DFT results

Within DFT (PBEsol), NW (space group P63mc) is found to have a density of states within about 0.2 eV of the Fermi energy of 0.666 states/eV per atom, a ⟨vF⟩ of 4.010 10⁵ m/s and an E − E(WC-type) of 64.72 meV/atom.

SrZrTe3 (space group P63/mmc) was studied in DFT (PBEsol) (remark: doubtful), where its density of states within about 0.2 eV of the Fermi energy equals 0.432 states/eV per atom.

Within r2SCAN meta-GGA, Ga2MnTi (space group Cmmm) ((001) biaxial strain, ε = +2.25%) is found to have a density of states within about 0.2 eV of the Fermi energy of 0.604 states/eV per atom, a spin polarization P close to the Fermi level of 5.13 % and a maximum local spin moment of 3.322 μB.

half-Heusler BiCuMg (space group F-43m) ((110) biaxial strain, ε = +2.25%) was studied in PW91, where its density of states within about 0.2 eV of the Fermi energy equals 0.205 states/eV per atom and its ⟨vF⟩ equals 7.410 10⁵ m/s.

Within DFT-LDA, Al5Ti3 (space group Pmmm) (+2% uniaxial deformation along [100]) is found to have a density of states within about 0.2 eV of the Fermi energy of 0.599 states/eV per atom.

InLaN2 (space group P4/mmm) was studied in WC, where its density of states within about 0.2 eV of the Fermi energy equals 0.349 states/eV per atom and its ⟨vF⟩ equals 2.978 10⁵ m/s.

Zr2N (space group P42/mnm) (+1.2% uniaxial strain along [001]) was studied in SCAN, where its density of states within about 0.2 eV of the Fermi energy equals 0.464 states/eV per atom.

Within DFT-LDA, zincblende CuO is found to have a density of states within about 0.2 eV of the Fermi energy of 1.146 states/eV per atom and a ⟨vF⟩ of 2.838 10⁵ m/s.

AlPbZr4 (space group P-6m2) was studied in rSCAN, where its density of states within about 0.2 eV of the Fermi energy equals 0.787 states/eV per atom.

A 2D sheet of NiO (+1.5% equibiaxial in-plane strain) was studied in DFT (PBE), where its density of states within about 0.2 eV of the Fermi energy equals 0.658 states/eV per atom, its spin polarization P close to the Fermi level equals -43.12 % and its maximum local spin moment equals 0.897 μB.

Within DFT-LDA, AuCuSn2 (space group P-3m1) (-3% uniaxial deformation along [0001]) is found to have a density of states within about 0.2 eV of the Fermi energy of 0.305 states/eV per atom, a ⟨vF⟩ of 11.69 10⁵ m/s and an axial stress under uniaxial loading (tensile positive) of -5.623 GPa.

Within BLYP, ordered GaAs0.5Sb0.5 (space group R3m) is found to have a density of states within about 0.2 eV of the Fermi energy of 0.030 states/eV per atom.

CdGe2O4Pt (space group Cm) was studied in rev-vdW-DF2, where its density of states within about 0.2 eV of the Fermi energy equals 0.240 states/eV per atom.

Si4Ta3Zr (space group Pmm2) (at 8 gigapascals) was studied in DFT (PBE), where its density of states within about 0.2 eV of the Fermi energy equals 0.402 states/eV per atom.

Ti4C3 (space group R-3m) was studied in RPBE, where its density of states within about 0.2 eV of the Fermi energy equals 0.777 states/eV per atom.

CuMnNi2 (space group Cmmm) was studied in DFT (PBEsol) (remark: not the ground state), where its density of states within about 0.2 eV of the Fermi energy equals 1.017 states/eV per atom, its ⟨vF⟩ equals 2.751 10⁵ m/s and its maximum local spin moment equals 2.374 μB.

Within r2SCAN+rVV10, NiSe (space group P4/nmm) (in the CuSe lattice) is found to have a density of states within about 0.2 eV of the Fermi energy of 1.274 states/eV per atom and a ⟨vF⟩ of 3.051 10⁵ m/s.

Ba2FeO6Ta (space group P4/mmm) (-1.5% uniaxial deformation along [110]) was studied in DFT (PBEsol) (remark: not the ground state), where its density of states within about 0.2 eV of the Fermi energy equals 0.237 states/eV per atom, its spin polarization P close to the Fermi level equals -50.96 %, its maximum local spin moment equals 3.244 μB, its E(ε) − E(0) equals 2.309 meV/atom and its axial stress under uniaxial loading (tensile positive) equals -3.749 GPa.

Within DFT-LDA, IMnNiSb (space group P3m1) (in the FeNiSbI lattice) is found to have a density of states within about 0.2 eV of the Fermi energy of 0.567 states/eV per atom, a ⟨vF⟩ of 3.772 10⁵ m/s, a spin polarization P close to the Fermi level of -13.76 % and a maximum local spin moment of 3.342 μB.

Cr2Hf2N5Zr (space group I4/mmm) (in the Hf2ZrTi2N5 lattice) was studied in vdW-DF, where its density of states within about 0.2 eV of the Fermi energy equals 0.343 states/eV per atom, its spin polarization P close to the Fermi level equals 18.46 % and its maximum local spin moment equals 2.776 μB.

Within DFT-LDA, Fe3NiO4 (space group Pmmm) (+2% (001) biaxial strain, out-of-plane dimension fixed) (remark: doubtful) is found to have a density of states within about 0.2 eV of the Fermi energy of 0.802 states/eV per atom and a spin polarization P close to the Fermi level of -79.99 %.

CN2Ta6 (space group P312) was studied in r2SCAN+rVV10, where its density of states within about 0.2 eV of the Fermi energy equals 0.283 states/eV per atom.

Within DFT-LDA, Ag5HfSn2 (space group Pmm2) is found to have a density of states within about 0.2 eV of the Fermi energy of 0.415 states/eV per atom.

Se (space group C2/m) was studied in PBE+D3 (remark: doubtful: the k-mesh, or the interpolation on it, may be too coarse), where its density of states within about 0.2 eV of the Fermi energy equals 0.323 states/eV per atom and its ⟨vF⟩ equals 6.736 10⁵ m/s.

TlInBi2 (space group P4/mmm) was studied in DFT (PBE), where its density of states within about 0.2 eV of the Fermi energy equals 0.513 states/eV per atom and its ⟨vF⟩ equals 8.912 10⁵ m/s.

Ti2NO (space group R-3m) was studied in DFT (PBEsol), where its density of states within about 0.2 eV of the Fermi energy equals 0.395 states/eV per atom and its ⟨vF⟩ equals 5.416 10⁵ m/s.

FeLa2O6Ti (space group R-3) ((0001) biaxial strain, ε = -1%) was studied in DFT (PBEsol), where its density of states within about 0.2 eV of the Fermi energy equals 0.348 states/eV per atom, its spin polarization P close to the Fermi level equals -100 %, its maximum local spin moment equals 3.544 μB, its E(ε) − E(0) equals 2.301 meV/atom and its half-trace of the in-plane stress tensor (compression negative) equals -2.883 GPa.

Within DFT (PBE), CoCrGe2 (space group P21) (-3% uniaxial deformation along [001]) is found to have a density of states within about 0.2 eV of the Fermi energy of 0.737 states/eV per atom, a spin polarization P close to the Fermi level of -12.71 %, a maximum local spin moment of 0.868 μB, an E(ε) − E(0) of 7.061 meV/atom and an axial stress under uniaxial loading (tensile positive) of -5.946 GPa.

B2 MgRh was studied in SCAN (remark: doubtful), where its density of states within about 0.2 eV of the Fermi energy equals 0.499 states/eV per atom.

Pd was studied in DFT (PBE), where its density of states within about 0.2 eV of the Fermi energy equals 2.230 states/eV per atom, its ⟨vF⟩ equals 2.754 10⁵ m/s, its Voigt–Reuss–Hill shear modulus equals 43.28 GPa, its VRH-averaged elastic modulus E equals 119.6 GPa, its elastic stiffness c44 equals 63.67 GPa and its transverse wave speed cT in a polycrystalline solid equals 1.937 km s⁻¹. Experimentally, Pd (Fm-3m) has a shear modulus of 44 GPa (ultrasonic pulse-echo overlap), a Young's modulus of 117 GPa (fcc), a C44 of 71.7 GPa (fcc, 298 K) and a transverse speed of sound of 1900 m/s (fcc).

Pd3Se5Te (space group P3m1) was studied in DFT-LDA, where its density of states within about 0.2 eV of the Fermi energy equals 0.421 states/eV per atom.

Within DFT (PBEsol), Cu is found to have a density of states within about 0.2 eV of the Fermi energy of 0.296 states/eV per atom, a ⟨vF⟩ of 10.99 10⁵ m/s, a Voigt–Reuss–Hill shear modulus of 58.86 GPa, a VRH-averaged elastic modulus E of 157.9 GPa, an elastic stiffness c11 of 205.7 GPa and an elastic stiffness c12 of 145.7 GPa. In the lab, it shows a shear modulus of 47.54 GPa (fcc, 300 K, electromagnetic acoustic resonance), a Young's modulus of 130 GPa (soft), a C11 of 168 GPa (fcc, single crystal, 298 K) and a C12 of 119.9 GPa (fcc, single crystal, 298 K, adiabatic).